{"compound": "Tl3TaSe4", "space_group": "I-43m", "method": "r²SCAN+rVV10", "remark": "without LO-TO splitting", "maximum zone-center phonon frequency (no LO-TO splitting) [cm-1]": 275}
{"compound": "GdScO3", "space_group": "R-3", "measured": "GdScO3 (Pnma): highest zone-centre phonon 669 cm⁻¹ (single crystal, polarized Raman scattering at room temperature)", "method": "r2SCAN", "remark": "without LO-TO splitting", "maximum zone-center phonon frequency (no LO-TO splitting) [cm-1]": 614}
{"compound": "ilmenite-type NiMnO3", "method": "r²SCAN+U", "remark": "without LO-TO splitting", "maximum zone-center phonon frequency (no LO-TO splitting) [cm-1]": 677}
{"compound": "Ba5Ga6O14", "space_group": "Cmc2_1", "method": "r2SCAN", "remark": "without LO-TO splitting", "maximum zone-center phonon frequency (no LO-TO splitting) [cm-1]": 749}
{"compound": "Cs2AgAuCl6", "space_group": "I4/mmm", "method": "r²SCAN+rVV10", "remark": "without LO-TO splitting", "maximum zone-center phonon frequency (no LO-TO splitting) [cm-1]": 325}
{"compound": "CdTcO4Cl", "space_group": "C2/m", "method": "r2SCAN", "remark": "has imaginary modes; without LO-TO splitting", "maximum zone-center phonon frequency (no LO-TO splitting) [cm-1]": 972}
{"compound": "Ba4CaTi5O15", "space_group": "P4/mmm", "method": "r2SCAN", "remark": "has imaginary modes; without LO-TO splitting", "maximum zone-center phonon frequency (no LO-TO splitting) [cm-1]": 844}
{"compound": "tavorite LiV(PO4)F", "method": "r²SCAN+U", "remark": "without LO-TO splitting", "maximum zone-center phonon frequency (no LO-TO splitting) [cm-1]": 1113}